When greenockite (cadmium sulfide) is calculated with LDA, the V/N is 24.1 Å³ per atom. Measurements on it find a volume of 25.12 Å³/atom (diffraction).